Calculated properties

1. trigonal NbVO4F2 [P3_221]: r2SCAN+rVV10 mean atomic volume 12.5 Å3/atom
2. monoclinic magnesium chromium oxide Mg6CrO7 [C2/m]: DFT (r2SCAN) mean atomic volume 9.5 Å3/atom
3. monoclinic PrTb2ScFe8Si4C4 [C2/c]: DFT (r2SCAN) modulus of rigidity (G) 75 GPa, tensile modulus 192 GPa
4. tetragonal intermetallic Ta2VFe4Al [P4/mmm]: DFT (r2SCAN) mass per unit volume 10.50 g cm⁻³, energy above the convex hull of competing phases 98 meV per atom, cohesive energy of the solid 5.47 eV per atom, DOS at EF 0.56 per eV per atom
5. orthorhombic radium barium gold antimonide Ra2Ba4Au3Sb3 [Amm2]: r2SCAN+rVV10 modulus of rigidity (G) 15 GPa, tensile modulus 38 GPa
6. trigonal Li6O2(O2) [P-3m1]: DFT (r2SCAN) enthalpy of formation -1.75 eV per atom
7. Hf3O5 [I-4m2]: DFT (r2SCAN) mean atomic volume 11.9 Å3/atom
8. orthorhombic Bi2SiO5 [Cmc2_1]: the RPA on the bulk modulus (on r2SCAN's orbitals) RPA bulk modulus 80 GPa; vs experimental value: Bi2SiO5 (monoclinic ferroelectric, Cc): bulk modulus = 69 GPa (300 K, high-pressure synchrotron powder XRD)
9. cubic Cs5Bi3Br10F4 [Fm-3m]: HSEsol magnetization M 0.00 μ_B/atom
10. cubic antiperovskite Mg3SbN, (100) slab: DFT (r2SCAN) (remark: may be polar) surface formation energy 1.17 J/m^2
11. monoclinic FeTiAsSe2 [P2_1/m]: r2SCAN+rVV10 maximum on-site magnetic moment 2.39 Bohr magnetons, magnetization 0.00 T, absolute DOS spin polarization at EF 0.00 %, E(lowest non-FM order) − E(FM) -79 meV per magnetic atom
12. rhombohedral C5N4 [R3c]: r2SCAN+rVV10 bulk modulus K 11 GPa; vs experimental value: bulk modulus = 4.4 GPa (equation of state under compression)
13. orthorhombic barium cobalt indium oxide BaCoInO4 [Pna2_1]: r2SCAN+U magnetization M 0.57 μ_B/atom
14. orthorhombic Bi2TeS2 [Pnma]: r2SCAN+rVV10 mean atomic volume 28.3 Å3/atom
15. B4C [Cm]: DFT (r2SCAN) modulus of rigidity (G) 212 GPa, tensile modulus 495 GPa; vs experimental value: B4C (R-3m): shear modulus = 193 GPa (polycrystal, 295 K, ultrasonic pulse-echo overlap); B4C (rhombohedral, R-3m): Young's modulus = 450 GPa (293 K)
16. rhombohedral GeSeS [R-3m]: r2SCAN+rVV10 enthalpy of formation -0.21 eV per atom
17. orthorhombic yttrium ruthenium phosphide YRu3P4 [Pnnm]: r2SCAN+rVV10 calculated E_gap 0.00 eV
18. monoclinic terbium indium zirconium sulfide TbInZrS5 [P2_1/c]: DFT (r2SCAN) (remark: 4f moments left out) magnetization M 0.00 μ_B/atom
19. orthorhombic AgMn4AsTe3 [Pmm2]: r2SCAN+rVV10 enthalpy of formation -0.38 eV per atom
20. monoclinic chromium nitride Cr7N [C2/m]: DFT (r2SCAN) maximum on-site magnetic moment 2.65 Bohr magnetons, magnetization 0.00 T, absolute DOS spin polarization at EF 0.00 %
21. trigonal Ni2Sb2Te5 [P-3m1]: r2SCAN+rVV10 mass per unit volume 7.26 g cm⁻³, energy above the convex hull of competing phases 61 meV per atom, cohesive energy of the solid 3.25 eV per atom, DOS at EF 0.43 per eV per atom
22. zinc-blende LiBr: r2SCAN+rVV10 maximum thickness-shear mode (TSM) coupling k² 8.1 %, highest e31,f of a substrate-clamped film 0.21 C m⁻², largest ratio of the squared effective piezoelectric coefficient e31,f to the absolute permittivity 1.0 GPa
23. orthorhombic cobalt hafnium oxide CoHf2O5 [Cmcm]: r2SCAN+U mean atomic volume 13.3 Å3/atom
24. KTlBiF6 [Pmmm]: HSEsol calculated E_gap 2.93 eV
25. trigonal thulium copper zinc arsenide TmCuZnAs2 [P3m1]: hybrid DFT (HSE06) (remark: 4f levels left out) calculated E_gap 0.52 eV
26. monoclinic ZnAl2B2ON4 [P2_1]: DFT (r2SCAN) enthalpy of formation -1.43 eV per atom
27. trigonal ordered Sn0.6Ge0.4 [P-3]: DFT (r2SCAN) mean atomic volume 30.2 Å3/atom
28. monoclinic lanthanum gallium oxide LaGaO2 [P2_1]: DFT (r2SCAN) enthalpy of formation -2.72 eV per atom
29. orthorhombic Zn2(CO3)S [Pmma]: r2SCAN+rVV10 magnetization M 0.00 μ_B/atom
30. rhombohedral ytterbium iron oxide YbFeO3 [R3c]: DFT (r2SCAN) mass per unit volume 7.98 g cm⁻³, energy above the convex hull of competing phases 61 meV per atom, cohesive energy of the solid 5.58 eV per atom; vs experimental value: YbFeO3 (orthorhombic, Pnma): density = 8.35 g/cm³
31. orthorhombic ruthenium iridium selenide RuIrSe4 [Pnma]: r2SCAN+rVV10 mass per unit volume 8.83 g cm⁻³, energy above the convex hull of competing phases 49 meV per atom, cohesive energy of the solid 4.62 eV per atom, DOS at EF 0.27 per eV per atom
32. monoclinic niobium vanadium oxide Nb2VO5 [P2_1/c]: r2SCAN+U maximum on-site magnetic moment 1.86 Bohr magnetons, magnetization 0.00 T, E(lowest non-FM order) − E(FM) -80 meV per magnetic atom